Compound	Space group	experimental value	Method	Volume [Å³/atom]
rhombohedral antimony triselenide	-	Sb2Se3 (Pnma): volume 26.92 Å³/atom (diffraction)	DFT (LDA)	25.6
ordered Mg₀.₄Cd₀.₆Se₀.₂Te₀.₈	Cm	-	DFT-PBE	34.0